| Compound | Symmetry | System | lab value | Functional | Result |
|---|---|---|---|---|---|
| FeAl$_{2}$O$_{4}$ | Imma | - | - | PBEsol+DMFT at 600 K, paramagnetic | highest DMFT-calculated instantaneous local moment along the quantization axis 3.86 μB; largest persistent on-site moment along one axis in the paramagnetic DMFT solution 3.84 μB; PM-phase electronic gap within DMFT 3.01 eV |
| La$_{2}$Co$_{2}$O$_{3}$Te$_{2}$(105) surface | I4/mmm | - | - | r²SCAN | γ$_{surf}$ 0.5 J m-2 |
| CaTi$_{3}$Bi$_{4}$ | Fmmm | - | - | r²SCAN | cell volume per atom 24 A^3/atom |
| Gd2Ti2O7 | Fd-3m | - | - | r²SCAN | magnetization M 0.0 Bohr magnetons per atom |
| Gd$_{3}$CuO$_{6}$ | P-1 | - | - | r²SCAN+DMFT at 600 K | proportion of states on the magnetic ions at the poorer edge of the DMFT band gap, defined as 0 if the gap is absent or set by a broad band 0.00 % |
| SrV2O5 | Pmmn | - | - | HSE06 | theoretical E$_{g}$ 3.3 eV |
| ZrNiZn$_{4}$(101) surface | Pmma | no spin | - | r²SCAN | WF 3.8 eV |
| 1T-TiTe$_{2}$ | - | - | volume 26.76 Å³/atom (diffraction) | vdW-DF3-opt2 | cell volume per atom 26 A^3/atom |
| PaUC$_{2}$ | R-3m | - | - | r²SCAN | magnetization M 0.0 Bohr magnetons per atom |
| AgCd$_{2}$AlS$_{4}$(101) surface | I-42m | - | - | r²SCAN+rVV10 | γ$_{surf}$ 0.6 J m-2 |
| AlCrF$_{6}$ | Fm-3m | - | - | r²SCAN+DMFT at 600 K | DMFT average long-lived local moment per Cr atom 2.93 μB |
| α-LiBO$_{2}$ | - | - | volume 9.26 Å³/atom (diffraction) | r²SCAN | cell volume per atom 9 A^3/atom |